Computed values

PdSn4 (space group Ccce) | PBEsol | cell volume per atom 23.5 Å^3/atom [measured: volume 23.55 Å³/atom (diffraction)]
HfZr2S6 (11-20) (space group P-3m1), 4.7 Å thick film | r2SCAN | mean nearest-neighbor separation 2.481 Å | height difference between the highest and lowest nuclei in the film 2.742 Å | smallest interatomic separation 2.469 Å